First-principles data

[r2SCAN] Ga2InPd3Rh3Zn3 (space group Cmm2, no. 35): In–neighbour distance averaged over the 14 closest atoms = 2.844 Å
[PET-OMat-S (machine-learned potential)] PtNi5 intermetallic (space group Cmmm, no. 65) (remark: without LO-TO splitting): top zone-centre optical mode = 265 cm⁻¹
[PBEsol] Al2InP2Sb (space group Cm, no. 8), +2.4% uniaxial strain along [100] (remark: without LO-TO splitting): top zone-centre optical mode = 417 cm⁻¹
[MACE-MPA-0 (machine-learned potential)] cesium palladium hydride (CsPdH3) (space group P6_3/mmc, no. 194): K0 = 28 GPa
[HSE06] cobalt ruthenium silicide (Co2RuSi2) (space group I4/mmm, no. 139), -1% biaxial strain in the (001) plane: volume = 12 Å³/atom
[optB86b-vdW] LuAl intermetallic (space group Pm-3m, no. 221), +0.8% uniaxial strain along [001] (remark: without LO-TO splitting): top zone-centre optical mode = 235 cm⁻¹
[rVV10] Te2O2I7F (space group P1) (remark: without LO-TO splitting): top zone-centre optical mode = 747 cm⁻¹
[PET-MAD-S 1.6 (machine-learned potential)] B3InN4 (space group Pm, no. 6): lowest q = 0 optical phonon frequency ν_opt (minus sign if imaginary) = 145.9 cm⁻¹
[r²SCAN+D3(BJ)-ATM+SOC] Se4Sn3Te2 (space group P3m1, no. 156): volume = 29 Å³/atom
[MACE-MPA-0 (machine-learned potential)] S3Te2Zn5 (space group C2, no. 5): K0 = 55 GPa
[optPBE-vdW] LiPS (space group P2_1/m, no. 11): ΔEf = -0.8 eV/atom
[HISS] MnIn intermetallic (space group Pm-3m, no. 221) (remark: not the ground state): volume = 21 Å³/atom
[HSE06] Ag2CaGeS4 (space group I222, no. 23): lowest q = 0 optical phonon frequency ν_opt (minus sign if imaginary) = 38.31 cm⁻¹
[rVV10] SSi2Te3 (space group Cm, no. 8): largest normal-mode wavenumber at the simulation cell's Brillouin-zone center = 482.0 cm⁻¹
[PBEsol] AgCu2SbTe4 (space group I-42m, no. 121), +1.5% biaxial strain in the (110) plane, other dimensions held: density of states N(E) averaged over approximately EF ± 0.2 eV = 0.316 states/eV per atom, strain energy per atom = 4.771 meV atom⁻¹, average of the two in-plane principal stresses (tension taken as positive) = 1.693 GPa
[PBEsol] Nb6MoW2Pt3 intermetallic (space group Immm, no. 71) (remark: doubtful: the cells may differ in a second way, such as a distortion that only some of them made, so their differences needn't come from the stated change): Mo–neighbour distance averaged over the 8 closest atoms = 2.799 Å, W–neighbour distance averaged over the 8 closest atoms = 2.763 Å
[LAK] IrCu2Al (space group F-43m): ΔEf = -0.4 eV/atom
[PBEsol] Cu4S3Se5Si2Zn2 (space group P1, no. 1), +4.5% shear strain between [001] and [100]: lowest q = 0 optical phonon frequency ν_opt (minus sign if imaginary) = 51.42 cm⁻¹
[r2SCAN] niobium boride (Nb3B2) (space group P4/mbm, no. 127), on the lattice of V3B2: density of states N(E) averaged over approximately EF ± 0.2 eV = 0.217 states/eV per atom
[r²SCAN+SOC] HfNb5 intermetallic (space group Cmmm, no. 65), at 7.5 GPa: density of states N(E) averaged over approximately EF ± 0.2 eV = 1.316 states/eV per atom
[r2SCAN] CsLiZnTe2 (space group I-4m2): me* = 0.22 m₀
[PBEsol] lead cadmium telluride (PbCd5Te6) (space group R3, no. 146): ρ = 5.911 g/cm^3, avg. NN distance rNN = 2.824 Å, cell parameter a = 8.133 Å, cell parameter along the c axis = 22.58 Å, Te–neighbour distance averaged over the 4 closest atoms = 2.865 Å
[r2SCAN] strontium tin lead oxide (Sr4SnPbO8) (space group C2/m, no. 12) (remark: doubtful): reciprocal of the direction-averaged inverse hole effective mass = 4.486 m₀
[r2SCAN] bismuth oxyselenide (Bi2O2Se) (space group I4/mmm, no. 139), at 2.5 GPa: volume = 18 Å³/atom; vs lab value: Bi2O2Se (I4/mmm) at ambient pressure: volume 18.49 Å³/atom (diffraction)
[PBEsol] O2SbY2 (space group I4/mmm, no. 139): lowest q = 0 optical phonon frequency ν_opt (minus sign if imaginary) = 72.05 cm⁻¹
[PBEsol] CHf2N3Ti2 (space group Cmmm, no. 65): volume = 11 Å³/atom
[HSE06] As2In4PSb (space group I-4, no. 82), +1% biaxial strain in the (001) plane: calculated direct band gap = 0.386 eV, strain energy per atom = 1.385 meV atom⁻¹, average of the two in-plane principal stresses (tension taken as positive) = 0.776 GPa
[PBEsol] MgZn4Se2Te3 (space group I-4m2), +1.2% uniaxial strain along [001]: calculated bandgap = 1.1 eV
[r2SCAN] Lu2Se3 (space group C2/m): ρ = 7.209 g/cm^3, avg. NN distance rNN = 2.790 Å, cell parameter a = 6.933 Å, cell length b = 12.00 Å, cell parameter along the c axis = 6.898 Å, interaxial angle β in the conventional cell = 109.6 deg
[r²SCAN+D3(BJ)] Ca2Al2Se5 (space group P-3m1), +0.5% biaxial strain in the (0001) plane: strain energy per atom = 0.416 meV atom⁻¹, average of the two in-plane principal stresses (tension taken as positive) = 0.512 GPa
[LDA] iron monosilicide (FeSi) (space group Pm-3m, no. 221), +1% biaxial strain in the (110) plane: strain energy per atom = 2.685 meV atom⁻¹, average of the two in-plane principal stresses (tension taken as positive) = 4.328 GPa
[LDA] Fe5Ni intermetallic (space group P4/mmm, no. 123), -3% uniaxial strain along [001] (remark: not the ground state): density of states N(E) averaged over approximately EF ± 0.2 eV = 1.016 states/eV per atom, spin polarisation of the electronic states near the Fermi level = -29.74 %, max. atomic spin moment ms = 2.507 μ_B